Simulation summary

Task: estimate the PBE result for rock-salt HfN [Fm-3m].
Answer: cell volume per atom 11.8 Å³/atom
As measured, HfN (Fm-3m) has a volume of 11.53 Å³/atom (diffraction).

Task: estimate the MACE-MPA-0 (machine-learned potential) result for VNbO<sub>4</sub> [Cmmm, orthorhombic].
Answer: cell volume per atom 11.6 Å³/atom